First-principles data

Crystal; Space group; Case; lab value; Method; Remark; Result
C5H8N4O4; Cc; at 4 GPa; -; rVV10; -; wavenumber of the lowest-lying optical phonon at the Brillouin zone centre (negative if imaginary) 75.03 1/cm
triclinic Y3LuS4Te2; P1; C2-ordered; -; PET-OMAD-S+D3(BJ) (machine-learned potential); -; volume per atom 27.3 Å³/atom
Fe2PdNi9; P4/mmm; -; -; EAM (force field); without LO-TO splitting; maximum zone-center phonon frequency (no LO-TO splitting) 305 1/cm
tetragonal InAlSe2; I-42d; -; -; DFT (r2SCAN); -; calculated direct gap E_g,dir 2.030 eV
BeHg2Te2Se; Cm; -; -; PBEsol+U; -; calculated electronic band gap 0.00 eV
C14H14N4S4; P-1; -; -; rVV10; without LO-TO splitting; maximum zone-center phonon frequency (no LO-TO splitting) 3147 1/cm
tetragonal HfV2N; P4/nmm; -; -; DFT (r2SCAN); -; formation energy from the elements -0.97 eV/atom
beta-SnS; -; +1% (010) biaxial strain; unstrained SnS (orthorhombic, Pnma): hole mass = 0.95 m_e (density-of-states); LMBJ; -; hole eff. mass (directional harmonic avg.) 0.174 mₑ
orthorhombic Sc2BiSe; Pmmn; -; -; DFT (r2SCAN); -; "average DOS within approximately ±0.2 eV of the Fermi level 0.478 states/eV per atom; isotropic shear modulus μ (Hill approximation) 43.60 GPa; isotropic Young's modulus in the Voigt–Reuss–Hill (VRH) scheme 109.1 GPa; Voigt-Reuss-Hill Poisson ratio ν_VRH 0.251; longitudinal sound speed in the polycrystalline material 4.450 km s⁻¹; isotropic aggregate V_S 2.567 km s⁻¹"
orthorhombic LaOsAl4; Pmma; -; -; BEEF-vdW; -; volume per atom 19.5 Å³/atom
orthorhombic Sc8SnSi3N2; Amm2; -; -; DFT (r2SCAN); -; "crystal density 3.758 g/cm^3; mean nearest-neighbour distance 2.388 Å; lattice parameter a 6.024 Å; lattice constant b 6.022 Å; length of lattice vector c 14.39 Å; average distance from the Si site to its 9 nearest neighbors 2.954 Å"
Lu2Si2O7; C2/m; at 4.5 GPa; -; r2SCAN+D3(BJ)-ATM; -; conduction-band effective mass 0.49 mₑ
orthorhombic Ca2CuO3; Immm; at 5 gigapascals; Ca2CuO3 (Immm) at ambient pressure: volume = 12.56 Å³/atom (diffraction); WC; -; volume per atom 11.9 Å³/atom
cubic NbCo2Sb; Fm-3m; -; -; DFT-PBEsol; -; volume per atom 14.0 Å³/atom
hexagonal Ni3Sn; -; -; -; DFT (LDA); -; average DOS within approximately ±0.2 eV of the Fermi level 0.597 states/eV per atom
rhombohedral Fe2AsI; R3m; at 4.5 gigapascals; -; rev-vdW-DF2; -; magnetization M 0.49 μB per atom
orthorhombic C4H3F2N; Pbca; -; -; DFT (LDA); -; conduction-band effective mass 0.58 mₑ
trigonal HfTi3C2Se2; P3m1; -; -; hybrid DFT (HSE06); -; calculated electronic band gap 0.00 eV
Li2TiF6; P42/mnm; +2.4% biaxial strain in the (100) plane, other dimensions held; -; HSE12; -; calculated electronic band gap 7.33 eV
monoclinic Pd2CoSn4; C2/m; -3% (001) biaxial strain; -; DFT (r2SCAN); -; "average DOS within approximately ±0.2 eV of the Fermi level 0.433 states/eV per atom; elastic strain energy 11.84 meV per atom; average in-plane stress (σ_xx + σ_yy)/2 (tensile > 0) -3.383 GPa"
Sc4PSeS2; Imma; Imma order with 46% unlike pairs; -; DFT-PBEsol; -; volume per atom 18.0 Å³/atom
hexagonal OsO2F4; P6_1; +1.5% (0001) biaxial strain; -; r2SCAN+D3(BJ); -; "lattice parameter a 4.974 Å; length of lattice vector c 27.02 Å; crystal density 5.133 g/cm^3; mean nearest-neighbour distance 1.793 Å; min. Os–1NN distance 1.680 Å; d_max from Os to its first coordination shell 1.910 Å"
orthorhombic Mg3CdF8; Cmmm; -1.5% (100) biaxial strain; -; DFT-PBEsol; -; static relative permittivity 6.1
orthorhombic Gd9ZnGa2; Cmmm; -; -; SevenNet-0 (machine-learned potential); without LO-TO splitting; maximum zone-center phonon frequency (no LO-TO splitting) 118 1/cm